Compound; Symmetry; System; experiment; Theory; Remark; Computed largest gap near E_F [eV]; Computed energy gap between occupied and unoccupied states [eV]
zirconium tetrachloride; #2; Br dopant on a Cl site (BrCl) (1-fold site), 1 out of 24; -; LDA; -; 3.076; 3.076
ordered GaAs0.5P0.5; #115; -; GaAs0.5P0.5 (alloy, F-43m): band gap 2.0 eV (300 K); RPBE; -; 0.928; 0.928
LiMg6GaO8; #123; -; -; HSE06@PBE; -; 4.098; 4.098
tetragonal cesium hydrogen difluoride; -; neutral H vacancy defect (VH), calculated in a cell of 32 atoms; -; GGA-PBE; -; 4.375; 1.756
MgGeCS; #25; neutral Ge vacancy defect (VGe), calculated in a cell of 32 atoms; -; GGA-PBEsol; doubtful: the moment doesn't fit the electron count, so bands are partly filled on this k-mesh; 0.209; 0.000
GaAlPSb; #160; Zn dopant on an Al site (ZnAl), 1 out of 7; -; LDA; -; 0.246; 0.000
Al2InGaO6; #146; neutral antisite In on the Al sublattice (InAl) (site 1 of 2), calculated in a cell of 40 atoms; -; LDA; -; 3.066; 3.066
SnGe3Si2N8; #160; -; -; mBJ; -; 3.380; 3.380
ScGe2SbTe5; #156; -; -; PBEsol0; -; 1.285; 1.285
HfSSe; -; neutral Hf vacancy in a sheet, 36-atom cell; -; HSE; -; 1.258; 0.191
ordered Ga0.4Al0.6P; #8; -; -; rSCAN; -; 1.917; 1.917
Rb3Au3Sb2; R-3m; Pt substituting for Au, 1 in 12; -; GGA-PBEsol; -; 0.474; 0.000
wurtzite boron nitride; -; -; BN (hexagonal, P63/mmc): band gap 6.0 eV; GGA-PBE; -; 5.255; 5.255
GaAlN2; P3m1; -; -; HSEsol; -; 3.872; 3.872
ordered MgS0.5Se0.5; #160; -; -; HSE06@PBE; -; 3.700; 3.700
InGaAlP3; #156; neutral Al interstitial (Al_i), calculated in a cell of 24 atoms; -; SCAN; -; 0.809; 0.000
ordered In0.25Al0.75P; #121; -; -; HSE; -; 2.360; 2.360
In3Al4P4As3; Cm; Te substituting for As (site 3 of 3), 1 in 9; -; r²SCAN; -; 1.077; 0.000
In3GaSe3S; #156; Ge dopant on a Ga site (GeGa), 1 out of 4; -; LDA; doubtful: the moment doesn't fit the electron count, so bands are partly filled on this k-mesh; 0.253; 0.000
platinum disulfide; -; neutral antisite S on the Pt sublattice (SPt) in a sheet, biaxial strain ε_∥ = +2%, cell size 36 atoms; -; HSE; -; 1.520; 1.520
ordered Hg0.25Zn0.75S; #156; -; -; vdW-DF-cx; -; 0.812; 0.812
ordered AlSb0.75As0.25; #215; Si dopant on a Sb site (SiSb), 1 out of 12; -; LDA; -; 0.748; 0.000
α-cesium chloride; -; neutral Cs vacancy defect (VCs), calculated in a cell of 32 atoms; undoped CsCl (Pm-3m): band gap 8.1 eV; GGA-PBEsol; doubtful: the moment doesn't fit the electron count, so bands are partly filled on this k-mesh; 5.275; 0.000
Mg3Zn2O5; C2/m; -; -; PBEsol+D3(BJ); -; 2.602; 2.602